Computed values

| Crystal | Space group | Case | experimental value | Functional | Remark | Result |
|---|---|---|---|---|---|---|
| Ca<sub>2</sub>Ga<sub>2</sub>O<sub>5</sub> | No. 61 | - | - | hybrid DFT (HSE06) | - | calculated band gap 4.9 eV |
| Sc<sub>3</sub>ZrO<sub>6</sub> | No. 11 | - | - | r²SCAN+rVV10 | - | shear modulus 97 GPa; Young's modulus 252 GPa |
| Pt<sub>3</sub>In<sub>7</sub> | No. 229 | neutral Pt vacancy | - | DFT (r2SCAN) | - | change of the net moment by a vacancy 0.00 μB |
| Ho<sub>6</sub>RhSb<sub>2</sub> | No. 189 | - | - | r²SCAN+rVV10 | 4f levels left out | calculated band gap 0.0 eV |
| (0001)-oriented antimony selenide surface | No. 164 | - | Sb2Se3 (orthorhombic, Pbnm setting, Pnma): ionisation energy = 5.13 eV ((100) face, XPS valence band edge and secondary electron cut-off) | r²SCAN+rVV10 | - | ionization energy 5.4 eV |
| orthorhombic neodymium chromite | - | - | optical gap = 3.1 eV (at room temperature, from a Tauc plot of absorption, on a polycrystal) | hybrid DFT (HSE06) | 4f levels left out | calculated band gap 4.4 eV |
| Dy<sub>5</sub>Se<sub>4</sub> | No. 166 | - | - | r²SCAN+rVV10 | - | volume 25 Å³/atom |
| MoPt<sub>3</sub>Si<sub>4</sub> | No. 62 | dilute P impurity | - | DFT (r2SCAN) | - | heat of solution of P -0.34 eV; heat of solution of P at saturation 0.43 eV; change of volume by one atom of P -0.6 Å³ |
| Co3Ru4 | R-3m | - | - | DFT (r2SCAN) | - | largest atomic moment 2.20 μB; magnetisation 1.49 T; size of the spin polarisation at Fermi level 28 %; lead of parallel spins over the best other order 17 meV per magnetic atom |
| (0 0 1)-oriented Ni<sub>5</sub>Pd<sub>7</sub> surface | No. 12 | - | - | RPBE | on the second side of (001), O next to Ni, H to Ni and Pd | barrier to splitting gaseous H2O in RPBE 0.83 eV; barrier to splitting adsorbed H2O in RPBE 0.94 eV; transition-state energy for splitting H2O in RPBE 0.835 eV |
| cubic BAs | F-43m | - | volume = 13.63 Å³/atom (diffraction) | hybrid DFT (HSE06) | - | volume 14 Å³/atom |
| hexagonal Mn<sub>5</sub>Si<sub>3</sub> | - | - | - | r²SCAN+rVV10 | - | elongation of the equilibrium shape 1; flatness of the equilibrium shape 1.17; share of the equilibrium shape on its main form of face 38 %; mean surface energy of the equilibrium shape 2.191 J/m²; formation energy of a 5 nm particle -0.192 eV per atom; sphericity of the equilibrium shape 0.98 |
| c-indium oxide | - | - | band gap = 2.6 eV, band gap = 2.75 eV (bixbyite, indirect) | hybrid DFT (HSE06) | - | calculated least direct gap 2.60 eV; calculated band gap with spin-orbit coupling 2.59 eV |
| (0 1 0)-oriented Sr<sub>2</sub>ZnMoO<sub>6</sub> surface | No. 14 | - | - | DFT (r2SCAN) | - | surface energy 0.9 J/m2 |
| AgMg<sub>2</sub>GaTe<sub>4</sub> | No. 121 | substitutional vanadium impurity at the Ga site | - | r²SCAN+rVV10, against HSE06's band edges | - | defect's donor level, below the conduction-band bottom 1.96 eV; defect's acceptor level, above the valence-band top 1.70 eV; defect's deepest level, from the nearer band edge 0.48 eV |
| Sc2SbS | R-3m | - | - | DFT (r2SCAN) | - | net moment 0.0 μB/atom |
| (1 0 -1)-oriented Bi<sub>11</sub>CrF<sub>36</sub> surface | No. 5 | - | - | DFT (PBEsol) | - | surface energy 0.3 J/m2 |
| dicalcium ruthenate | No. 61 | - | ordered moment = 1.3 μB (S-Pbca (insulating), for Ru, neutron powder diffraction) | hybrid DFT (HSE06) | - | largest atomic moment 1.14 μB; magnetisation 0.00 T; lead of parallel spins over the best other order -12 meV per magnetic atom |
| InSb<sub>7</sub>(PO<sub>4</sub>)<sub>8</sub> | No. 8 | - | - | rev-vdW-DF2 | - | volume 14 Å³/atom |
| Nd3Te2 | Pnma | - | - | DFT (r2SCAN) | - | shear modulus 32 GPa; Young's modulus 82 GPa |
| BaCuSe2 | P4/nmm | - | - | HSEsol | - | net moment 0.0 μB/atom |
| LiBa<sub>3</sub>Sn<sub>3</sub> | No. 12 | - | - | r²SCAN+rVV10 | - | density 5.10 g/cm³; energy above competing phases 16 meV/atom; cohesive energy 3.44 eV/atom; states at Fermi level 0.39 per eV per atom |
| (2 1 1)-oriented PmAg<sub>2</sub>Cd surface | No. 225 | - | - | DFT (r2SCAN) | - | surface energy 1.0 J/m2 |
| CaLaMnFeO<sub>6</sub> | No. 7 | - | - | r²SCAN+U | - | net moment 0.8 μB/atom |
| (1 1 0)-oriented Hf<sub>2</sub>ZrN surface | No. 65 | - | - | DFT (r2SCAN) | - | work function 3.7 eV |
| (1 1 -1)-oriented Sr<sub>2</sub>FeTaO<sub>6</sub> surface | No. 12 | - | - | r²SCAN+rVV10 | from the mean of two faces 2.4 eV apart; about 1.3 eV more on a face of like energy | semilocal electron affinity 3.01 eV; semilocal ionisation energy 4.87 eV |
| (11-20)-oriented NZP-type calcium zirconium phosphate surface | - | - | - | HSE06, as a correction to r²SCAN+rVV10 | - | ionisation energy by HSE06 10.90 eV; electron affinity by HSE06 4.55 eV |
| LaMn<sub>2</sub>Ge<sub>2</sub> | No. 139 | - | - | DFT (r2SCAN) | - | density 6.63 g/cm³; energy above competing phases -131 meV/atom; states at Fermi level 0.42 per eV per atom |
| (11-21)-oriented h-ZrRuAs surface | - | - | - | RPBE | - | adsorption energy of H by RPBE -0.89 eV; adsorption energy of S by RPBE -2.64 eV; adsorption energy of H less that of S by RPBE 1.75 eV |
| MoO(PO<sub>4</sub>) | No. 85 | - | - | r²SCAN+U+rVV10 | - | bulk modulus 68 GPa |
| (2 1 0)-oriented La<sub>3</sub>CuN<sub>3</sub> surface | No. 123 | - | - | DFT (r2SCAN) | - | surface energy 1.0 J/m2 |
| LiMoS<sub>2</sub> | No. 2 | neutral S vacancy | - | DFT (r2SCAN) | - | change of the net moment by a vacancy 0.00 μB |